First-principles data

Compound & Symmetry & Case & experiment & Theory & Remark & Result \\
\hline
NiCu2Li & P4/mmm & - & - & LDA & - & calculated density 7.603 g/cm³; mean distance to the closest neighbouring atom 2.450 Å; unit cell dimension a 3.507 Å; c 3.422 Å; Li-site bond length averaged over the 12 nearest neighbours 2.460 Å \\
Ta-W-Mo-Ru compound TaWMoRu & F$\bar{4}$3m & - & - & LAK & - & DOS near E$_{F}$ (about ±0.2 eV) 0.615 states/eV per atom; Fermi-surface average of v$_{F}$ 4.316 10⁵ m/s \\
magnesium metatitanate (MgTiO$_{3}$) & Pm$\bar{3}$m & - & MgTiO3 (geikielite, R-3): band gap = 3.7 eV & mBJ & - & theoretical minimum direct band gap 3.655 eV \\
strontium titanium tin oxide Sr$_{2}$TiSnO$_{6}$ & I4/m & at the lattice parameters of Sr$_{2}$HfSnO$_{6}$ & - & PBE & - & ε$_{s}$ 68 \\
AgBiPCl & Pmn2$_{1}$ & - & - & PBEsol & - & G$_{Hill}$ 18.45 GPa; VRH-averaged elastic modulus E 48.44 GPa; Poisson's ratio (Voigt–Reuss–Hill average) 0.313; aggregate compressional wave velocity V$_{P}$ 3.143 km s⁻¹; shear sound speed (polycrystalline) 1.640 km s⁻¹ \\
Pb$_{3}$Si$_{3}$N$_{8}$ & P$\bar{6}$ & - & - & MACE-MPA-0 (machine-learned potential) & - & lowest zone-centre optic mode frequency (negative when imaginary) -97.46 cm^-1 \\
NaBiO3 & R3c & - & - & PBEsol & - & elastic constant C$_{33}$ 145.8 GPa; elastic constant C$_{44}$ 67.61 GPa; Poisson's ratio (Voigt–Reuss–Hill average) 0.258; aggregate compressional wave velocity V$_{P}$ 5.024 km s⁻¹; shear sound speed (polycrystalline) 2.869 km s⁻¹; θ$_{D}$ from elastic constants 400.7 K \\
Ni-Ag-Hg compound NiAg$_{2}$Hg & C2/m & - & - & PBE & - & E$_{f}$ 0.2 eV atom⁻¹ \\
lead hafnium tin oxide Pb$_{2}$HfSnO$_{6}$ & P4mm & - & - & PBE & - & effective mass of electrons 0.36 m0 \\
rubidium tin oxide Rb$_{2}$Sn$_{2}$O$_{3}$ & R$\bar{3}$m & under biaxial strain of +1% in the (0001) plane, other dimensions fixed & - & PBE & doubtful: the differences between the cells may be largely numerical noise or rounding & effective mass of electrons 0.34 m0 \\
TaWB4 & P-6m2 & - & - & PET-OMat-S (machine-learned potential) & - & elastic constant C$_{44}$ 223.0 GPa \\
In$_{6}$N$_{5}$As & Cm & - & - & PET-MAD-S 1.6 (machine-learned potential) & without LO-TO splitting & ω$_{max}$(Γ) 578 cm^-1 \\
ordered WS$_{1.25}$Te$_{0.75}$ & Cm & (100) plane strained biaxially by -1.2% & - & PBE+D3(BJ) & - & unit cell dimension a 26.62 Å; b lattice parameter 3.241 Å; c 5.550 Å; calculated density 8.988 g/cm³; mean distance to the closest neighbouring atom 2.475 Å; d$_{min}$(W–first shell) 2.384 Å \\
tungsten titanium ruthenium oxide W$_{2}$TiRuO$_{8}$ & Pm & (001) plane strained biaxially by +1% & - & PBE & - & V/N 11 Å^3/atom \\
LiLaRu2O6 & P4/mmm & at 20 GPa & - & HSE06 & doubtful & largest local magnetic moment (spin contribution) 1.378 Bohr magnetons \\
alpha-LiH$_{2}$N & - & - & a = 5.01, c = 10.22 Å (tetragonal), density = 1.178 g/cm³ (tetragonal) & PBEsol & - & unit cell dimension a 4.895 Å; c 10.22 Å; calculated density 1.246 g/cm³; mean distance to the closest neighbouring atom 1.291 Å; d$_{min}$(N–first shell) 1.031 Å; maximum first-shell N–neighbour separation r$_{max}$ 1.033 Å \\
BaPb2Zr3O9 & Amm2 & - & - & PBE & - & effective mass of electrons 0.75 m0 \\
RbOs2Se6 & Fd-3m & - & - & MACE-MPA-0 (machine-learned potential) & without LO-TO splitting & ω$_{max}$(Γ) 215 cm^-1 \\
YSi$_{2}$NbO$_{8}$ & I$\bar{4}$m2 & - & - & r2SCAN & - & V/N 11 Å^3/atom \\
ordered Hf$_{0.5}$Zr$_{0.5}$MoO$_{4}$ & C222 & - & - & HSE06 & - & largest local magnetic moment (spin contribution) 1.153 Bohr magnetons \\
AgCuAl2 & P-6m2 & - & - & PBE & - & DOS near E$_{F}$ (about ±0.2 eV) 0.253 states/eV per atom \\
platinum nickel boride Pt$_{6}$NiB$_{3}$ & Cm & - & - & PBE & - & magnetic moment per atom 0.0 μB/atom \\
Ga2PAs & Pmn21 & +2% biaxial strain in the (001) plane & - & PBEsol & - & V/N 22 Å^3/atom \\
zinc metasilicate (ZnSiO$_{3}$) & R3c & - & - & PBE & - & theoretical minimum direct band gap 3.793 eV \\
Cd6PAs3 & R-3m & - & - & LDA & - & E$_{f}$ 0.1 eV atom⁻¹ \\
Li2MnF4 & Cmmm & +2% biaxial strain in the (001) plane, other dimensions held & - & PBEsol & - & magnetic moment per atom 0.7 μB/atom \\
HgSn3S4 & R-3m & - & - & PBE & - & calculated density 5.908 g/cm³; mean distance to the closest neighbouring atom 2.876 Å; unit cell dimension a 4.108 Å; Hg-site bond length averaged over the 6 nearest neighbours 2.850 Å \\
Ir-Pt-Ni compound Ir$_{6}$PtNi & P$\bar{6}$m2 & - & - & PBEsol & - & theoretical band-gap energy 0.0 eV \\
cubic barium titanium oxide & - & +4.5% axial strain in the [001] direction & unstrained BaTiO3 (Pm-3m): volume = 12.86 Å³/atom (diffraction) & PET-MAD-S 1.6 (machine-learned potential) & - & V/N 13 Å^3/atom \\
TlCaF3 & Pm-3m & - & - & PET-OMat-S (machine-learned potential) & without LO-TO splitting & ω$_{max}$(Γ) 384 cm^-1 \\
HfZr$_{2}$SiO$_{8}$ & Cmm2 & - & - & PBE & - & E$_{f}$ -3.1 eV atom⁻¹ \\
tin silicide Sn$_{7}$Si$_{5}$ & P3m1 & - & - & PBEsol & - & DOS near E$_{F}$ (about ±0.4 eV) 0.194 states/eV per atom \\